{"compound": "Pd3Cu", "space_group": "Pmmm", "method": "AM05", "V/N [Å³/atom]": 13.8}
{"compound": "AlCuAg", "space_group": "#12", "system": "(001) plane strained biaxially by -1.5%", "method": "GGA-PBEsol", "V/N [Å³/atom]": 14.2}
{"compound": "SnZnCu2O4", "space_group": "#99", "system": "at 6 GPa", "method": "PBE+D3(BJ)", "V/N [Å³/atom]": 12.2}
{"compound": "MgZr2P3Cl", "space_group": "P4/mmm", "method": "MACE-MPA-0 (machine-learned potential)", "V/N [Å³/atom]": 20.4}
{"compound": "AlCoTaTi", "space_group": "#47", "method": "PET-OMat-S (machine-learned potential)", "V/N [Å³/atom]": 14.9}
{"compound": "AgKH2O2", "space_group": "#6", "method": "SevenNet-0 (machine-learned potential)", "V/N [Å³/atom]": 15.2}
{"compound": "Ta2CrO6", "space_group": "P42/mnm", "measured": "volume = 11.64 Å³/atom (diffraction)", "method": "PBE+U", "V/N [Å³/atom]": 12.1}
{"compound": "Ga2In2As3Sb", "space_group": "#160", "method": "WC", "V/N [Å³/atom]": 27.5}
{"compound": "Zn2CaP2", "space_group": "#164", "system": "(11-20) plane strained biaxially by +1.5%", "measured": "unstrained Zn2CaP2 (P-3m1): volume = 19.31 Å³/atom (diffraction)", "method": "PET-OMAD-S+D3(BJ) (machine-learned potential)", "V/N [Å³/atom]": 18.1}
{"compound": "W3MoGe2Si6", "space_group": "C2/m", "system": "-3% biaxial strain in the (100) plane", "method": "r²SCAN", "V/N [Å³/atom]": 13.2}
{"compound": "Nb2Zr2HfC2N3", "space_group": "#44", "system": "uniaxial strain ∥ [100]: +2.4%", "method": "MACE-MPA-0 (machine-learned potential)", "V/N [Å³/atom]": 12.0}
{"compound": "Ti3ZrSi4", "space_group": "#47", "method": "PET-MAD-S 1.6 (machine-learned potential)", "V/N [Å³/atom]": 15.4}
{"compound": "WMo2", "space_group": "Fmmm", "system": "-0.75% biaxial strain in the (001) plane", "method": "SevenNet-l3i5 (machine-learned potential)", "V/N [Å³/atom]": 16.0}
{"compound": "Fe3Pt2Ni7", "space_group": "Pmmm", "method": "MACE-MPA-0 (machine-learned potential)", "V/N [Å³/atom]": 12.1}
{"compound": "NbMoSSe3", "space_group": "P3m1", "method": "rev-vdW-DF2", "V/N [Å³/atom]": 20.5}
{"compound": "YGaO3", "space_group": "#156", "method": "GGA-PBEsol", "V/N [Å³/atom]": 12.4}
{"compound": "InCu", "space_group": "#123", "system": "optimized from a Cmmm geometry", "method": "PET-OMAD-S (machine-learned potential)", "V/N [Å³/atom]": 16.6}
{"compound": "c-BN", "measured": "volume = 5.91 Å³/atom (diffraction)", "method": "r²SCAN", "V/N [Å³/atom]": 5.9}
{"compound": "Li4NH", "space_group": "I41/a", "measured": "volume = 9.79 Å³/atom (293 K, diffraction)", "method": "WC", "V/N [Å³/atom]": 9.8}
{"compound": "MoVC", "space_group": "#156", "method": "SevenNet-l3i5 (machine-learned potential)", "V/N [Å³/atom]": 11.9}
{"compound": "MoHfSeTe3", "space_group": "#156", "method": "rev-vdW-DF2", "V/N [Å³/atom]": 26.3}
{"compound": "TiCrCN", "space_group": "#6", "method": "r²SCAN", "V/N [Å³/atom]": 9.4}
{"compound": "CuZrSi2", "space_group": "#129", "system": "(001) plane strained biaxially by -3%", "method": "DFT-LDA", "V/N [Å³/atom]": 14.4}
{"compound": "Ga3N2Sb", "space_group": "#156", "system": "(0001) plane strained biaxially by +1.5%", "method": "r2SCAN+rVV10", "V/N [Å³/atom]": 16.8}
{"compound": "CuK2Sb", "space_group": "#63", "system": "(001) plane strained biaxially by +2%", "method": "PET-OMAD-S (machine-learned potential)", "V/N [Å³/atom]": 32.0}
{"compound": "tetragonal TiBaO3", "measured": "volume = 12.86 Å³/atom (diffraction)", "method": "DFT-LDA", "V/N [Å³/atom]": 12.4}
{"compound": "ZnSiN2", "space_group": "#156", "system": "(0001) plane strained biaxially by +0.75%", "method": "GGA-PBEsol", "V/N [Å³/atom]": 10.6}
{"compound": "TiZrMg2O6", "space_group": "#123", "method": "r²SCAN", "V/N [Å³/atom]": 12.4}
{"compound": "Nb3TaP4", "space_group": "#25", "method": "GGA-PBE", "V/N [Å³/atom]": 16.1}
{"compound": "Ru2Ni", "space_group": "P4/nmm", "system": "+2% biaxial strain in the (100) plane", "method": "GGA-PBEsol", "V/N [Å³/atom]": 12.8}
{"compound": "CoCl2", "space_group": "#164", "measured": "CoCl2 (R-3m): volume = 21.09 Å³/atom (diffraction)", "method": "rVV10", "V/N [Å³/atom]": 20.7}
{"compound": "GaFe3Zr2", "space_group": "#194", "system": "(10-10) plane strained biaxially by +1.6%", "method": "GGA-PBEsol", "V/N [Å³/atom]": 14.6}